DFT results

Formula  Symmetry  System  measured  Method  Remark  Result
Cd5Hg3S8  P3m1  biaxially strained by -1% in the (0001) plane  -  DFT (PBEsol)  without LO-TO splitting  highest zone-center phonon frequency 297 cm⁻¹
Y2Fe2Ga  Immm  on the lattice of Y2Ru2Ga  -  hybrid DFT (HSE06)  without LO-TO splitting  highest zone-center phonon frequency 238 cm⁻¹
IrNi  P4/mmm  -  -  PBEsol+DMFT  -  largest lasting moment of a d shell in the paramagnet 0.109 μB; largest instantaneous moment of a d shell 1.072 μB; mass enhancement of the quasiparticles 1.193
CsLaTe2  R3m  +2.4% uniaxial strain along [11-20], other dimensions held  -  hybrid DFT (HSE06)  -  calculated smallest direct gap 2.884 eV; energy relative to the unstrained cell 3.253 meV/atom; uniaxial stress, positive in tension 0.978 GPa
SrFe2SiP  I4mm  on the lattice of CaFe2SiP  -  PBEsol+DMFT  -  largest lasting moment of a d shell in the paramagnet 0.233 μB; largest instantaneous moment of a d shell 1.654 μB; mass enhancement of the quasiparticles 1.343
MgCdSeTe  R3m  -  -  hybrid DFT (HSE06)  -  calculated band gap 1.80 eV
Zn2Cd3Se2Te3  Imm2  at 2 GPa  -  B3PW91  -  calculated band gap 1.87 eV
Sn4ZrS4Se6  P3m1  -  -  r²SCAN0  -  calculated smallest direct gap 2.672 eV
Ca3Li2Zn2P4  P-3m1  -  -  r²SCAN+SOC  -  formation energy -1.01 eV per atom
ScHf4N4  I4/m  -  -  hybrid DFT (HSE06)  -  calculated band gap 0.00 eV
CdZn5S5Se  P3m1  -  -  LAK  -  calculated smallest direct gap 2.189 eV
BaIr2Cu  R3m  biaxially strained by -3.6% in the (0001) plane  -  r²SCAN-L  -  density of states within about 0.2 eV of the Fermi level 0.996 states/eV per atom; mean Fermi velocity 2.679 10⁵ m/s; energy relative to the unstrained cell 68.86 meV/atom; mean in-plane stress, positive in tension -13.73 GPa
Al4P3As  Amm2  -1.5% biaxial strain in the (010) plane  -  hybrid DFT (HSE06)  -  calculated smallest direct gap 1.938 eV
Ba2Nb2O7  C2/m  -  -  DFT (LDA)  -  volume 19.3 Å³ per atom
AgAlO2  Pna21  +4.5% axial strain in the [001] direction  unstrained AgAlO2 (Pna21): band gap = 2.95 eV (powder)  mBEEF  -  calculated band gap 1.42 eV
MgNiZn  Imma  at the lattice parameters of MgIrZn  -  hybrid DFT (HSE06)  -  density of states within about 0.2 eV of the Fermi level 0.311 states/eV per atom
CsSnTe3  P-1  -  -  PET-OMat-S (machine-learned potential)  -  elastic Debye temperature 80.63 K
Sc3AsS2Se4  Cm  +0.75% uniaxial strain along [010]  -  HSE06+D3(BJ)  -  lowest optical phonon at the zone centre (negative if imaginary) 70.86 cm⁻¹
TaWMo4  Cmmm  (010) biaxial strain, ε∥ = -3%, ε⊥ = 0  -  DFT (PBEsol)  without LO-TO splitting  highest zone-center phonon frequency 305 cm⁻¹
BaO  P63/mmc  -  BaO (rocksalt, Fm-3m): band gap = 4.0 eV  M06-SX  -  calculated band gap 3.25 eV
Ga3BP3Sb  Amm2  at the lattice parameters of Al3BP3Sb  -  AK13  -  mean electronic relative permittivity 9.652; long-wavelength refractive index (mean over directions) 3.107
MgGa2SnN4  I-42m  -  -  hybrid DFT (HSE06)  -  lowest optical phonon at the zone centre (negative if imaginary) 181.3 cm⁻¹
Hf2WGa3  R-3m  -  -  DFT (r2SCAN)  -  calculated band gap 0.00 eV
Hf3ZrC2N2  P4/mmm  -  -  r²SCAN+SOC  -  calculated band gap 0.00 eV
GaInAsSb  P3m1  -  -  DFT (PBEsol)  -  volume 28.4 Å³ per atom
Mg2AgGaTe4  I-42m  +3% axial strain in the [001] direction  -  AM05  -  lowest optical phonon at the zone centre (negative if imaginary) 37.40 cm⁻¹
ScGaO3  R-3c  -  -  MACE-MPA-0+D3(BJ) (machine-learned potential)  doubtful: the cell is unstable against strain in DFT  elastic constant C11 150.5 GPa; elastic constant C12 385.7 GPa; elastic constant C13 98.37 GPa; elastic constant C33 234.6 GPa; elastic constant C44 57.69 GPa
Rb2CdF2Br2  I4/mmm  -  -  B3LYP+SOC  -  calculated smallest direct gap 4.567 eV; shear modulus (Hill average) 9.33 GPa; Young's modulus (Hill average) 23.53 GPa; elastic constant C11 40.82 GPa; elastic constant C12 23.67 GPa; elastic constant C13 5.45 GPa
Ge3SnTe4  I-42m  -  -  MGGAC  -  density of states within about 0.2 eV of the Fermi level 0.423 states/eV per atom
Hf2TiTe3H6  Cm  -  -  DFT (r2SCAN)  doubtful: the gap is so narrow that the bands may be crossed or inverted  calculated band gap 0.12 eV
HgZn5Te6  P3m1  -  -  Stillinger-Weber (force field)  -  lowest optical phonon at the zone centre (negative if imaginary) 23.75 cm⁻¹
Ti4GeSiC2  P-6m2  -  -  hybrid DFT (HSE06)  doubtful: it includes the strain energy of another functional's geometry  formation energy -0.93 eV per atom